orthorhombic AgAsP<sub>2</sub>Si<sub>2</sub> (space group Imm2) was studied in DFT (r2SCAN), where its average volume per atom equals 20.1 Å³/atom.
Within DFT (r2SCAN), rhombohedral B<sub>2</sub>Ir<sub>3</sub> (space group R-3c) is found to have an enthalpy of formation of -0.07 eV/atom.
Within DFT (r2SCAN), hexagonal Pa<sub>3</sub>RhRu<sub>2</sub>Sn<sub>3</sub> (space group P-62m) is found to have a magnetic moment of 0.13 Bohr magnetons per atom.
In4Se2S3 (space group C2/m) was studied in r2SCAN+rVV10, where its magnetic moment equals 0.00 Bohr magnetons per atom.
orthorhombic B<sub>2</sub>GeNi<sub>5</sub>O<sub>10</sub> (space group Pnma) was studied in r2SCAN+U, where its magnetic moment equals 0.00 Bohr magnetons per atom.
Measurements on Tl2MoO4 (P-3m1) find a volume of 19.68 Å³/atom (350 K, diffraction). monoclinic thallium molybdate (Tl<sub>2</sub>MoO<sub>4</sub>) (space group C2) was studied in r2SCAN+U, where its average volume per atom equals 19.5 Å³/atom.
hexagonal CaTl<sub>2</sub> (space group P6<sub>3</sub>/mmc) was studied in DFT (r2SCAN), where its mass density equals 8.59 g/cm3, its E<sub>compound</sub> − E<sub>competing</sub> phases equals -3 meV per atom, its cohesive energy of the solid equals 2.45 eV/atom and its D(E<sub>F</sub>) equals 0.24 per eV per atom.
As measured, Co3O4 (Fd-3m) has a volume of 9.43 Å³/atom (301 K, diffraction). Co3O4 (space group Fd-3m) was studied in r2SCAN+U, where its average volume per atom equals 9.4 Å³/atom.
Within DFT (r2SCAN), rhombohedral CsH<sub>3</sub>Pb (space group R3m) is found to have a mass density of 4.89 g/cm3, an E<sub>compound</sub> − E<sub>competing</sub> phases of 93 meV per atom and a cohesive energy of the solid of 2.17 eV/atom.
Within r2SCAN+rVV10, orthorhombic FeSSe (space group Pmn2<sub>1</sub>) is found to have a G of 119 GPa and a Young's modulus of 279 GPa.
monoclinic S<sub>2</sub>Te<sub>7</sub> (space group C2) (temperature: 300, bands: hse06, carriers: holes, doping: 19) was studied in r2SCAN's bands fitted to HSE06's (with spin-orbit coupling), where its E<sub>CBM</sub> − E<sub>VBM</sub> of the bands used (HSE06+SOC) equals 0.83 eV.
Within DFT (r2SCAN), rhombohedral Al<sub>4</sub>LiPd<sub>2</sub> (space group R3m) is found to have a hyperbolic window width ΔE of 0.00 eV, a chroma C* of 4, a perceptual lightness L* of 78, a CIELAB a* of 0.00, a CIE 1976 colour parameter b* of 4 and a smallest eigenvalue of the plasma frequency tensor of 5.98 eV.
orthorhombic Mn<sub>2</sub>NSe (space group Cmcm) was studied in DFT (r2SCAN) (remark: the magnetic order is undecided), where its largest local moment equals 3.31 μ_B, its magnetization equals 0.00 T, its abs((N_↑ − N_↓)/(N_↑ + N_↓)) at E<sub>F</sub> equals 0.00 % and its energy by which FM order is favored over the best competing order equals -272 meV per magnetic atom.
Within a thermal average over PBEsol's bands (fitted to HSE06's), B3 beryllium telluride (carriers: electrons) is found to have an n-type conductivity effective mass from HSE06 bands of 0.367 m0.
Measurements on VO2 (P21/c) find a volume of 9.79 Å³/atom (diffraction). tetragonal vanadium dioxide (VO<sub>2</sub>) (space group I-4m2) was studied in DFT (r2SCAN), where its average volume per atom equals 11.4 Å³/atom.
Measurements on CdSiAs2 (I-42d) find a formation enthalpy of -74.5 kJ/mol. Within DFT (r2SCAN), orthorhombic cadmium silicon arsenide (CdSiAs<sub>2</sub>) (space group Pna2<sub>1</sub>) is found to have an enthalpy of formation of -0.20 eV/atom.
Within G₀W₀@r2SCAN, orthorhombic tin dioxide (SnO<sub>2</sub>) (space group Pbcn) is found to have a N<sub>v</sub>*K* (holes, G_0W_0) of 2.8, a single-shot GW effective mass of holes in the lightest direction of 1.13 m0, a G₀W₀ quasiparticle hole mass in the direction of largest mass of 8.47 m0, an assured N<sub>v</sub>*K* for holes from single-shot GW of 2.7 and an assured hole DOS mass m<sub>dh</sub> from single-shot GW of 4.54 m0.
Within DD-r2SCANH with spin-orbit coupling, chalcopyrite zinc germanium arsenide is found to have a DD-r²SCANH E<sub>g</sub>(min. direct) − E<sub>g</sub>(fundamental) of 0.00 eV.
Within r2SCAN+rVV10, HfNb5 (space group P-3m1) is found to have a mass density of 9.61 g/cm3, an E<sub>compound</sub> − E<sub>competing</sub> phases of 40 meV per atom, a cohesive energy of the solid of 6.69 eV/atom and a D(E<sub>F</sub>) of 1.44 per eV per atom.
the hexagonal BaLa<sub>4</sub>O<sub>13</sub>Si<sub>3</sub>(0001) surface (space group P-6) was studied in DFT (r2SCAN), where its surface energy per unit area equals 0.82 J m⁻².
spinel MnO<sub>4</sub>Rh<sub>2</sub> (temperature: 300) was studied in hybrid DFT (HSE06) (remark: without scattering by spins), where its κ<sub>ph</sub> at 300 K along the most thermally conductive direction, from the BTE at the HSE06 level equals 54.76 W m⁻¹ K⁻¹, its direction-averaged LTC in the isotopically pure limit at 300 K (phonon BTE at the HSE06 level) equals 55.21 W m⁻¹ K⁻¹, its κ<sub>ph</sub>(300 K) along a from HSE06 Boltzmann transport calculations equals 54.76 W m⁻¹ K⁻¹, its HSE06 phonon thermal conductivity in the b direction at 300 K from Boltzmann transport theory equals 54.76 W m⁻¹ K⁻¹ and its phonon thermal conductivity along c at 300 K from Boltzmann transport calculations with the HSE06 hybrid functional equals 54.76 W m⁻¹ K⁻¹.
Within DFT (r2SCAN), hexagonal Ce<sub>2</sub>Nb<sub>3</sub>S<sub>6</sub>Se<sub>6</sub>Ta<sub>3</sub> (space group P-62m) is found to have a mass density of 6.59 g/cm3, an E<sub>compound</sub> − E<sub>competing</sub> phases of 28 meV per atom and a cohesive energy of the solid of 5.62 eV/atom.
Ta4Pt5Ga4 (space group P-43m) was studied in DFT (r2SCAN), where its average volume per atom equals 17.7 Å³/atom.
Within DFT (r2SCAN), hexagonal N<sub>4</sub>NbSi<sub>2</sub> (space group P6<sub>3</sub>/mmc) is found to have an enthalpy of formation of -1.15 eV/atom.